## Al2Si2O9H4 (space group Cc, No. 9)
r²SCAN+rVV10 results
theoretical band gap: 5.84 eV

## Bi2O3 (space group I4/m), no spin
DFT-r2SCAN results
theoretical band gap: 2.96 eV
expt.: Bi2O3 (P21/c): band gap = 2.8 eV (approximate)

## Pd3TiO5 (space group P2/m)
DFT-HSE06 results
theoretical band gap: 1.02 eV

## Li6Ni3Fe5CrO15 (space group P-1)
DFT-HSE06 results
theoretical band gap: 2.81 eV

## ScFe2SrAsO3 (space group I4mm, No. 107)
r²SCANh results
theoretical band gap: 1.80 eV

## intermetallic Co2Ga3 (space group I4/mmm, No. 139)
DFT (LDA) results
theoretical band gap: 0.00 eV

## RbZnSb (space group P63/mmc)
r²SCAN+rVV10 results
theoretical band gap: 0.94 eV

## barium molybdenum nitride Ba2MoN2 (space group I4/m, No. 87)
DFT-r2SCAN results
theoretical band gap: 0.00 eV

## bismuth protactinium sulfide BiPa2S6 (space group P-3, No. 147)
DFT-HSE06 results
theoretical band gap: 0.66 eV

## HfInSbS5 (space group P3m1, No. 156)
r²SCAN+rVV10 results
theoretical band gap: 0.64 eV

## berlinite (aluminum phosphate)
DFT-HSE06 results
theoretical band gap: 7.71 eV
expt.: AlPO4 (phase not stated): optical gap = 8.1 eV

## spinel magnesium scandium selenide
an optimally tuned hybrid with spin-orbit coupling results
theoretical band gap: 2.49 eV
expt.: band gap = 2.3 eV (powder, optical absorption)

## Mg3Rh2Sb4 (space group P1)
r²SCAN+rVV10 results
theoretical band gap: 0.00 eV

## Ba5CAs2 (space group P1)
DFT-r2SCAN results
theoretical band gap: 0.00 eV

## ZrF2 (space group P63/mmc)
DFT-HSE06 results
theoretical band gap: 2.40 eV

## MoTiSe2S2 (space group P3m1, No. 156)
DFT-HSE06 results
theoretical band gap: 0.00 eV